HSE06 run on H4ScNF4 (space group I4/mcm), at 2 GPa finished: theoretical smallest direct gap = 8.302 eV
PBEsol run on C2NaO6Y (space group C2) finished: theoretical smallest direct gap = 4.617 eV
HSE06@PBE run on B2CdHfO6 (space group R-3), +2.4% isotropic strain within the (0001) plane finished: theoretical smallest direct gap = 5.936 eV
HSE06@PBE run on CaMgOS (space group R3m), at 7.5 GPa finished: theoretical smallest direct gap = 3.485 eV
PBEsol0 run on ordered PbHf0.5Ti0.5O3 (space group P4/mmm), starting symmetry: Pmmm finished: theoretical smallest direct gap = 3.505 eV
PBE run on ordered BaHf0.5Zr0.5O3 (space group P4/mmm), constrained to the Pb2HfZrO6 lattice finished: theoretical smallest direct gap = 3.393 eV
PBEsol run on Na2TaO3 (space group C2/m) finished: theoretical smallest direct gap = 0.826 eV
r2SCAN run on ordered AlSe0.75S0.25 (space group P3m1), constrained to the Ga4Se3S lattice finished: theoretical smallest direct gap = 2.447 eV
r2SCAN+D3(BJ) run on O6Sc2SiZn (space group I4/m) finished: theoretical smallest direct gap = 2.648 eV
PBE0 run on Cl6CsRbTlY (space group F-43m), constrained to the CsRbScTlCl6 lattice finished: theoretical smallest direct gap = 5.244 eV
LDA run on GaN, +4.5% isotropic strain within the (0001) plane finished: theoretical smallest direct gap = 1.411 eV; vs experiment: unstrained GaN (hexagonal, P63mc): band gap 3.4 eV
WC run on AsMgNa (space group P4/nmm), +1.5% [001] uniaxial strain finished: theoretical smallest direct gap = 0.847 eV
GW (G0W0@PBE) run on 3C-CSi (space group F-43m), -1% isotropic strain within the (001) plane finished: theoretical smallest direct gap = 5.595 eV; vs experiment: unstrained CSi (3C, F-43m): smallest direct gap 5.8 eV (X5v-X1c critical point transition, assigned with band calculation, reflectivity)
HSEsol run on YLaSi2O7 (space group C2), on the lattice of YLuSi2O7 finished: theoretical smallest direct gap = 6.788 eV
GW (G0W0@PBE) run on cubic perovskite CsF3Mg, +0.8% isotropic strain within the (001) plane finished: theoretical smallest direct gap = 10.42 eV
WC run on cubic perovskite CsCdF3 (space group Pm-3m), -1% biaxial strain in the (001) plane finished: theoretical smallest direct gap = 4.350 eV
PBE0 run on C2GeTi (space group P63mc), +0.8% isotropic strain within the (0001) plane finished: theoretical smallest direct gap = 2.956 eV
PBEsol run on Br2H8N4Zn (space group C2/m), +1% isotropic strain within the (001) plane finished: theoretical smallest direct gap = 4.329 eV
PBE0 run on α-Ge3N4, +3% isotropic strain within the (0001) plane finished: theoretical smallest direct gap = 3.890 eV
PBE run on KLaHf2S6 (space group P4/mmm) finished: theoretical smallest direct gap = 0.888 eV
GLLB-SC run on ordered AgCl0.5Br0.5 (space group R-3m), +1.5% isotropic strain within the (0001) plane finished: theoretical smallest direct gap = 2.038 eV
TPSS run on BInN2 (space group R3m) finished: theoretical smallest direct gap = 0.653 eV
LDA run on GaP (space group R-3m), -0.8% isotropic strain within the (10-10) plane finished: theoretical smallest direct gap = 1.034 eV; vs experiment: unstrained GaP (F-43m): smallest direct gap 2.78 eV (E0 end point of the alloy series)
GW (G0W0@PBE) run on wurtzite AsGa (space group P63mc) finished: theoretical smallest direct gap = 0.893 eV; vs experiment: AsGa (zincblende, F-43m): band gap 1.4 eV